{"compound": "YPdPtZn", "space_group": "No. 160", "method": "r2SCAN meta-GGA", "DOS at EF [per eV per atom]": 0.40}
{"compound": "Y₂Au₄Ga₅", "space_group": "No. 69", "method": "r2SCAN meta-GGA", "Re(ε) at 633 nm": -11, "ε2 at 633 nm": 30}
{"compound": "post-perovskite magnesium metagermanate", "space_group": "No. 63", "method": "GW (G0W0 from r2SCAN)", "calculated smallest direct gap [eV]": 5.64, "quasiparticle weight at the valence band maximum": 0.80, "spectral weight of the quasiparticle peak at the CBM": 0.85, "calculated Eg^SOC [eV]": 5.61, "calculated spin-orbit-corrected direct band-gap energy [eV]": 5.64, "measured": "MgGeO3 (Pbca): optical gap 5.68 eV (polycrystal, 295 K, diffuse reflectance)"}
{"compound": "AgIn₂F₇", "space_group": "No. 166", "method": "r2SCAN meta-GGA", "electron mass m* in the basal (ab) plane [m_e]": 0.44, "me*[001] [m_e]": 0.42}